Simulation summary

Compound & Symmetry & Theory & Volume [Å³ per atom] & measured \\
\hline
KAuSe & Pnma & PET-MAD-S 1.6 (machine-learned potential) & 33.0 & KAuSe (Cmcm): volume = 29.27 Å³/atom (diffraction) \\